First-principles data

HfOsIrIn [F-43m] by DFT-r2SCAN -> volume 17 Å³/atom
O3-NaCoO2 [R-3m] by DFT-HSE06 -> volume 9 Å³/atom
BiSeI [Pnma] by rev-vdW-DF2 -> volume 33 Å³/atom; vs expt.: volume 32.34 Å³/atom (293 K, diffraction)
LiBaInS3 [Imm2] by r²SCAN+rVV10 -> volume 23 Å³/atom
LiHoGe2Te4 [Cmmm] by r²SCAN+rVV10 -> volume 27 Å³/atom
InTiS2 [R-3m], spin-unpolarized by DFT-r2SCAN -> volume 21 Å³/atom
Th2N2Te [P4_2/nmc] by DFT-r2SCAN -> volume 26 Å³/atom; vs expt.: Th2N2Te (I4/mmm): volume 21.81 Å³/atom (diffraction)
YIrSi [P2_13] by DFT-r2SCAN -> volume 20 Å³/atom
InGaAs2 [Pmc2_1] by r²SCAN+rVV10 -> volume 25 Å³/atom
FeHf2N4 [P6_3/mmc], spin-unpolarized by DFT-r2SCAN -> volume 11 Å³/atom
NaAgAl2Se4 [I-4] by r²SCAN+rVV10 -> volume 25 Å³/atom
La2ReO5 [I4/m] by r²SCAN+rVV10 -> volume 15 Å³/atom
Zr3N4 [Cmmm] by DFT-r2SCAN -> volume 14 Å³/atom; vs expt.: Zr3N4 (I-43d): volume 10.94 Å³/atom (diffraction)
WTeO6 [Pn-3] by r²SCAN+U+rVV10 -> volume 12 Å³/atom
Li23Zr12N23 [P1] by DFT-r2SCAN -> volume 10 Å³/atom
Mg2TeS [Pna2_1] by r²SCAN+rVV10 -> volume 27 Å³/atom
As2Te2S [R-3m] by rev-vdW-DF2 -> volume 26 Å³/atom
CuV2O5 [P-1] by DFT-r2SCAN -> volume 12 Å³/atom
K3LiNb4O12 [P4mm] by DFT-r2SCAN -> volume 13 Å³/atom
PdIrO4 [P2/m] by DFT-r2SCAN -> volume 11 Å³/atom
Pd3S2 [R32] by DFT-r2SCAN -> volume 17 Å³/atom
LiMnCrO4 [P4_122] by r²SCANh -> volume 10 Å³/atom
AgGe3Te4 [Pm] by r²SCAN+rVV10 -> volume 26 Å³/atom
Y4NiAu3Pb4 [P-43m] by DFT-r2SCAN -> volume 25 Å³/atom
MnNi2Ag3 [Fd-3m] by DFT-r2SCAN -> volume 15 Å³/atom
Mn2Si2O5(TeO3) [Cm] by r²SCAN+U -> volume 14 Å³/atom
Tm2CS [R-3m] by r²SCAN+rVV10 -> volume 18 Å³/atom
MoTeO6 [Pc] by DFT-r2SCAN -> volume 12 Å³/atom
Zr2TaC3 [Immm] by DFT-r2SCAN -> volume 12 Å³/atom
Li2PdS [F-43m] by DFT-r2SCAN -> volume 13 Å³/atom
Y3C4 [P4/mnc] by DFT-r2SCAN -> volume 15 Å³/atom
Si2OSeS2 [P-4n2] by DFT-r2SCAN -> volume 24 Å³/atom